DFT results

Calculations on Cd3Zn2Se2Te3 (Imm2, No. 44) (ε_biax = -2% in the (010) plane) with PBEsol yield an energy relative to the unstrained cell of 5.762 meV/atom and a mean in-plane stress, positive in tension of -1.586 GPa.

With TPSSh, we obtain for Mg3HgSe4 (Cmmm, No. 65) a theoretical band gap of 0.47 eV.

Calculations on TiMo2SnS8 (P2/m) with r2SCAN+D3(BJ) yield a density of 4.275 g/cm³, a mean distance to the nearest neighbour of 2.443 Å, a lattice constant a of 6.153 Å, a lattice constant b of 3.400 Å, a lattice constant c of 11.42 Å and a β of the conventional cell of 90.42 °.

With PBEsol, we obtain for Mg2NH (R-3m, No. 166) a theoretical band gap of 1.91 eV.

Calculations on CaIrN (P42/mmc) with PBEsol yield a density of states within about 0.2 eV of the Fermi level of 0.390 states/eV per atom.

Measurements on SrAg (Pnma) find a volume of 31.59 Å³/atom (diffraction). With vdW-DF3-opt2, we obtain for SrAg (R-3m, No. 166) a volume of 35.4 Å³ per atom.

Calculations on Nb2TiAu2 (I4/mmm, No. 139) with r2SCAN-L yield a volume of 17.6 Å³ per atom.

Calculations on Ga2AlN2P (Imm2, No. 44) with WC yield a shear modulus (Hill average) of 76.87 GPa, a Young's modulus (Hill average) of 194.0 GPa, a Poisson's ratio (Hill average) of 0.262, a Vickers hardness (empirical estimate) of 11.61 GPa, a longitudinal speed of sound in a polycrystal of 7.288 km/s and a transverse speed of sound in a polycrystal of 4.141 km/s.

With PET-OMAD-S (machine-learned potential), we obtain for Zr4GaC2P (P-6m2, No. 187) an energy of formation of -1.00 eV per atom.

Calculations on VSnS2Se2 (P-3m1, No. 164) (ε_biax = +1% in the (0001) plane) with rVV10 yield a lattice constant a of 3.655 Å, a lattice constant c of 11.75 Å, a density of 4.785 g/cm³, a mean distance to the nearest neighbour of 2.587 Å, a shortest distance from S to its first shell of neighbours of 2.602 Å and a longest distance from S to its first shell of neighbours of 2.602 Å.

With PBEsol+DMFT, we obtain for L10 NiFe (P4/mmm, No. 123) (ε_biax = +1% in the (110) plane) a theoretical band gap of 0.00 eV.

With PBEsol, we obtain for MgLi2SnTe4 (I-4, No. 82) (remark: doubtful) a mean electron mass of 0.56 electron masses.